First-principles data

crystal, space group, case, method, remark, result, measured
AlGa2In2As5, "R3m, #160", "(11-20) slab, 4.2 Å film", LDA, -, calculated band gap 1.65 eV, -
A-La2O3, -, "P replacing O (P(O)) (4-fold site), 1 in 18", MACE-MPA-0+D3(BJ) (machine-learned potential), -, substitution energy 6.60 eV, -
Sb2SSeTe, "R3m, #160", "freestanding sheet, 1 layer", PBE+D3(BJ), -, mean distance to the nearest neighbour 2.854 Å; height between the outermost atoms 6.877 Å; lattice constant a 4.037 Å, -
B1 PbTe, -, "neutral Te monovacancy (V(Te)), 32-atom cell", PBEsol, -, calculated gap between filled and empty levels 0.049 eV, -
BiSbTe3, "R3m, #160", "freestanding sheet, 1 layer", LDA, -, ionization potential 5.32 eV, -
LiB2C4, "Cmmm, #65", "neutral Li monovacancy (V(Li)), 28-atom cell, from the pure elements", PBE, -, defect formation energy 2.34 eV, -
CrTiN2, "P4/mmm, #123", "(110) slab, 8.3 Å film", PBEsol, -, work function 3.41 eV, -
VMoS4, "P-6m2, #187", "neutral Mo monovacancy (v(Mo)), 24-atom cell", LDA, -, density of states within about 0.4 eV of the Fermi level 0.705 states/eV per atom; spin polarisation near the Fermi level -2.81 %; net spin moment of the cell 1.81 μB; largest spin moment on one atom 0.510 μB, -
In4La3Ge, "I4/mcm, #140", -, optB88-vdW, -, density of states within about 0.4 eV of the Fermi level 0.661 states/eV per atom, -
BiOI, "Pnma, #62", -, r2SCAN, -, energy of formation -1.04 eV per atom, -
AlInPSb, "R3m, #160", "(11-20) slab, 10.8 Å film", PBE, -, electron affinity 4.19 eV, -
SnAg4Li2Ge, "R-3m, #166", "neutral Li on the Ge site (Li(Ge)), 32-atom cell", PBEsol, doubtful, density of states within about 0.4 eV of the Fermi level 0.229 states/eV per atom, -
WBaO4, "I4_1/amd, #141", -, HSE06@PBE, -, calculated band gap 6.25 eV, -
ZrN, "P6_3/mmc, #194", -, PET-OMat-S (machine-learned potential), -, energy of formation -1.77 eV per atom, "ZrN (Fm-3m): formation enthalpy -87 kcal/mol, or -1.89 eV/atom (298 K)"
δ-WN, "P-6m2, #187", "neutral W monovacancy (V(W)), 36-atom cell, W-rich", MACE-MPA-0 (machine-learned potential), -, defect formation energy -0.42 eV, -
SnGeSi2O8, "Cmmm, #65", "neutral O monovacancy (V(O)) (next to 1 Ge and 2 Si), 24-atom cell, from the pure elements", MACE-MPA-0+D3(BJ) (machine-learned potential), -, defect formation energy 4.57 eV, -
GeZrO4, "P4/nbm, #125", -, SevenNet-0 (machine-learned potential), -, energy of formation -2.50 eV per atom, -
ZrTiSi2, Pmn21, under -3% of biaxial strain in the (001) plane (on the ordered crystal's own axes), WC, -, density of states within about 0.4 eV of the Fermi level 0.365 states/eV per atom, -
Ti3MoW2Se12, P-62m, -, PBE+D3(BJ), -, calculated band gap 0.00 eV, -
NbTa3TiC5, "Imm2, #44", "(010) slab, 4.4 Å film", LDA, doubtful: it includes the strain energy of another functional's geometry, surface energy 2.30 J/m², -
GaBNSb, R3m, "Si substituting for B, 1 in 7", rev-vdW-DF2, -, density of states within about 0.4 eV of the Fermi level 0.168 states/eV per atom, -
wurtzite CdTe, "P6_3mc, #186", "(10-10) slab, 7.9 Å film", HSE06@PBE, -, calculated smallest direct gap 2.148 eV, "CdTe (P63mc): band gap 1.47 eV (film, UV-Vis absorption)"
L11 PdPt, -, "neutral Pd monovacancy (V(Pd)), 32-atom cell", PBE, doubtful, density of states within about 0.4 eV of the Fermi level 1.505 states/eV per atom, -
HfSiO4, "F-43m, #216", -, PBE0@PBE, -, calculated band gap 7.15 eV, HfSiO4 (amorphous): band gap 6.0 eV